Computed values

Q: What does DFT-PBE give for ordered Sn0.5Si0.5SSe (C2) (in-plane biaxial strain of +3%, (001)-oriented, i.e. {110} in the tetragonal setting)?
A: The computed widest gap near the Fermi level is 1.561 eV and the computed gap between filled and empty levels is 1.561 eV.

Task: estimate the DFT-r2SCAN result for S substituting for N in β-TaNO (P21/c) (25% S).
Answer: computed widest gap near the Fermi level 1.790 eV and computed gap between filled and empty levels 0.000 eV
Measurements on undoped TaNO (P21/c) find a band gap of 2.5 eV.

Task: estimate the MS2 result for GaP (P3m1).
Answer: computed widest gap near the Fermi level 1.846 eV and computed gap between filled and empty levels 1.846 eV
In experiments on GaP (phase not stated), the band gap is 2.26 eV (indirect, approximate).

Task: estimate the PBE0@PBE result for a neutral missing selenium atom (v_Se) (site 3 of 3) in ordered W0.5Mo0.5Se1.5Te0.5 (P3m1) (supercell size: 24 atoms).
Answer: computed widest gap near the Fermi level 1.204 eV and computed gap between filled and empty levels 1.204 eV

Q: What does PBEsol+D3 give for Sn substituting for In in InF3 (R-3c) (1 in 8)?
A: The computed widest gap near the Fermi level is 3.372 eV and the computed gap between filled and empty levels is 0.000 eV.
As measured, undoped InF3 (R-3c) has a band gap of 8.2 eV.

Task: estimate the PBE+D3(BJ) result for W3MoS4Se4 (Pmm2).
Answer: computed widest gap near the Fermi level 0.845 eV and computed gap between filled and empty levels 0.845 eV

Q: What does DFT-PBEsol give for C substituting for N in γ-Ge3N4 (Fd-3m) (1 in 16)?
A: The computed widest gap near the Fermi level is 1.364 eV and the computed gap between filled and empty levels is 0.000 eV.

Task: estimate the B3LYP result for a neutral Y vacancy (site 2 of 2) in Sc2Y2AlN5 (R3m) (30-atom cell).
Answer: computed widest gap near the Fermi level 1.116 eV, computed gap between filled and empty levels 0.000 eV and largest spin moment on one atom 0.195 μB

Task: estimate the r2SCAN+D4 result for a substitutional indium impurity at the calcium site (In_Ca) in SrCa2F6 (I4/mmm) (dopant: In, 10%).
Answer: computed widest gap near the Fermi level 4.388 eV and computed gap between filled and empty levels 0.741 eV

Task: estimate the DFT-r2SCAN result for BaLiAgGeSe4 (I-4).
Answer: computed widest gap near the Fermi level 1.174 eV and computed gap between filled and empty levels 1.174 eV

Q: What does PBE+D3 give for a neutral Br vacancy in Zn2PBr (R3m) (28-atom cell)?
A: The computed widest gap near the Fermi level is 0.712 eV and the computed gap between filled and empty levels is 0.000 eV.

Task: estimate the optB88-vdW result for a neutral missing arsenic atom (v_As) in LiBeAs (P4/nmm) (supercell size: 48 atoms) (remark: doubtful: the moment doesn't fit the electron count, so bands are partly filled on this k-mesh).
Answer: computed widest gap near the Fermi level 0.923 eV and computed gap between filled and empty levels 0.000 eV

Q: What does DFT-r2SCAN give for a substitutional silicon impurity at the aluminum site (Si_Al) in InGaAlAs3 (P3m1) (dopant: Si, 25%) (remark: doubtful: the moment doesn't fit the electron count, so bands are partly filled on this k-mesh)?
A: The computed widest gap near the Fermi level is 0.371 eV and the computed gap between filled and empty levels is 0.000 eV.

Q: What does DFT-PBEsol give for a neutral Cu interstitial in LiCl (R-3m) (under +1% of biaxial strain in the (111) plane, 32-atom cell)?
A: The computed widest gap near the Fermi level is 2.928 eV and the computed gap between filled and empty levels is 0.220 eV.
In the lab, undoped LiCl (Fm-3m) shows a band gap of 9.5 eV (approximate, exciton absorption not clearly separated, optical absorption).

Task: estimate the DFT-HSE06 result for a neutral missing strontium atom (v_Sr) (6-fold site) in alpha-Sr3P2O8 (R-3m) (supercell size: 52 atoms).
Answer: computed widest gap near the Fermi level 6.694 eV, net spin moment of the cell 2 μB and largest spin moment on one atom 0.115 μB

Q: What does DFT-r2SCAN give for Sn substituting for Sb (next to 3 Al and 1 In) in InAlSb2 (R3m) (1 in 14)?
A: The computed widest gap near the Fermi level is 0.845 eV and the computed gap between filled and empty levels is 0.000 eV.

Q: What does AM05+U give for Cl substituting for S (next to 2 Zn) in MgCd2ZnS2O2 (Amm2) (1 in 8)?
A: The computed widest gap near the Fermi level is 1.145 eV and the computed gap between filled and empty levels is 0.000 eV.

Q: What does HSEsol give for a neutral missing oxygen atom (v_O) (4-fold site) in ordered Hf0.5Zr0.25Ti0.25O2 (I-42m) (supercell size: 24 atoms)?
A: The computed widest gap near the Fermi level is 3.074 eV and the computed gap between filled and empty levels is 1.651 eV.

Q: What does DFT (LDA) give for a substitutional sulfur impurity at the nitrogen site (S_N) (next to 3 In and 3 Sc) in ordered Sc0.75In0.25N (R-3m) (1 of 16 replaced)?
A: The computed widest gap near the Fermi level is 0.427 eV and the computed gap between filled and empty levels is 0.000 eV.

Task: estimate the DFT (LDA) result for ordered W0.5Mo0.5Te2 (P-6m2).
Answer: computed widest gap near the Fermi level 0.815 eV and computed gap between filled and empty levels 0.815 eV

Q: What does DFT-HSE06 give for Ga4Al3As7 (R3m)?
A: The computed widest gap near the Fermi level is 1.725 eV and the computed gap between filled and empty levels is 1.725 eV.

Q: What does rev-vdW-DF2 give for InB5N6 (Cm)?
A: The computed widest gap near the Fermi level is 2.310 eV and the computed gap between filled and empty levels is 2.310 eV.

Q: What does DFT-r2SCAN give for ordered Mg0.5Cd0.5Se0.25Te0.75 (Cm)?
A: The computed widest gap near the Fermi level is 1.761 eV and the computed gap between filled and empty levels is 1.761 eV.

Q: What does DFT-PBEsol give for Al5B2P7 (Cm) (remark: doubtful: it relaxed to a cell whose proportions differ from the given one's by over 8%)?
A: The computed widest gap near the Fermi level is 0.757 eV and the computed gap between filled and empty levels is 0.757 eV.

Task: estimate the LAK result for gamma-InSe.
Answer: computed widest gap near the Fermi level 1.056 eV and computed gap between filled and empty levels 1.056 eV
In the lab, it shows a band gap of 1.32 eV (rhombohedral, indirect).

Task: estimate the r2SCANh result for Ga substituting for Hf in TiHfO4 (F-43m) (1 in 4).
Answer: computed widest gap near the Fermi level 5.268 eV, computed gap between filled and empty levels 0.000 eV and largest spin moment on one atom 0.141 μB
Experimentally, TiHfO4 (orthorhombic, Pbcn) has an optical gap of 3.42 eV (nanostructure, nanocrystalline sputtered film, allowed indirect transition, optical transmission).

Task: estimate the HSE06@PBE result for LiC (Immm) (ε_biaxial = -1.5%, strain plane (100)).
Answer: computed widest gap near the Fermi level 4.706 eV and computed gap between filled and empty levels 4.706 eV

Task: estimate the DFT-PBE result for a neutral manganese-on-lithium antisite (Mn_Li) (site 4 of 4) in Li4Nb3Mn3Te2O16 (Cm) (supercell size: 28 atoms) (remark: not the ground state).
Answer: computed widest gap near the Fermi level 0.493 eV and computed gap between filled and empty levels 0.025 eV

Task: estimate the mBJ result for InGaSe2 (Pmn21) (remark: doubtful: the k-points may have missed a band edge, or a crossing of bands).
Answer: computed widest gap near the Fermi level 1.389 eV and computed gap between filled and empty levels 1.389 eV

Q: What does TPSS give for NaCl-type SrSe?
A: The computed widest gap near the Fermi level is 2.284 eV and the computed gap between filled and empty levels is 2.284 eV.
Experimentally, it has a band gap of 3.81 eV (single crystal, optical spectra).

Q: What does HSE03 give for a neutral B-on-P antisite in AlBNP (P3m1) (under -1% of biaxial strain in the (0001) plane (on the ordered crystal's own axes), 36-atom cell)?
A: The computed widest gap near the Fermi level is 1.049 eV and the computed gap between filled and empty levels is 0.000 eV.

Task: estimate the DFT-r2SCAN result for a neutral scandium-on-aluminum antisite (Sc_Al) in ordered Sc0.5Al0.5N (P3m1) (supercell size: 36 atoms).
Answer: computed widest gap near the Fermi level 3.695 eV and computed gap between filled and empty levels 3.695 eV